Simulation summary

We ran r2SCAN+rVV10 on Nb2CoNiSi2 (niobium cobalt nickel silicide) (space group #166) and found that its formation energy is -0.06 eV per atom.
When ZnPtO3 (zinc platinum oxide) (space group #65) is calculated with MACE-MPA-0 (machine-learned potential), the formation energy is -0.95 eV per atom.
We ran r²SCAN on PbSi2Ge3 (space group C2221) and found that its formation energy is 0.14 eV per atom.
When the Mn-Co-Pt-Ni compound Mn3CoPtNi (space group #99) is calculated with r²SCAN (remark: doubtful: it includes the strain energy of another functional's geometry), the formation energy is -0.40 eV per atom.
When the Mn-Ru compound Mn5Ru (space group #38) is calculated with RPA@r2SCAN, the formation energy is 0.03 eV per atom.
When ZnAs2 (zinc arsenide) (space group #205) is calculated with r2SCAN+D4 (remark: doubtful: it includes the strain energy of another functional's geometry), the formation energy is 0.10 eV per atom. In experiments on ZnAs2 (P21/c), the formation enthalpy is -73.61 kJ/mol (emf of a molten-salt cell).
When CsRbH2Cl4 (space group I422) is calculated with MACE-MPA-0 (machine-learned potential), the formation energy is -1.42 eV per atom.
We ran AM05 on NbZr2C2 (space group Immm) (remark: doubtful: it includes the strain energy of another functional's geometry) and found that its formation energy is -0.66 eV per atom.
When Mn3Si2Te6 (space group #163) is calculated with r²SCAN (remark: not the ground state), the formation energy is -0.36 eV per atom.
When HfGe7N8O4 (space group #44) is calculated with AM05 (remark: doubtful: it includes the strain energy of another functional's geometry), the formation energy is -0.52 eV per atom.
We ran r²SCAN on Cd2Pt6Si (cadmium platinum silicide) (space group #12) and found that its formation energy is -0.42 eV per atom.
When V5OsSi2 (vanadium osmium silicide) (space group #115) is calculated with LDA (remark: doubtful: it includes the strain energy of another functional's geometry), the formation energy is -0.60 eV per atom.
We ran HSE06 on Sc2TaC2 (space group C2/c) and found that its formation energy is -0.75 eV per atom.
We ran PBEsol on MoNi5 (space group P-62m) and found that its formation energy is -0.06 eV per atom.
We ran SG4 on Sr2AlGaSn2H2 (space group #156) (remark: doubtful: it includes the strain energy of another functional's geometry) and found that its formation energy is -0.46 eV per atom.
We ran PET-OMat-S (machine-learned potential) on Mo2V2FeCoGa2 (space group #115) and found that its formation energy is 0.02 eV per atom.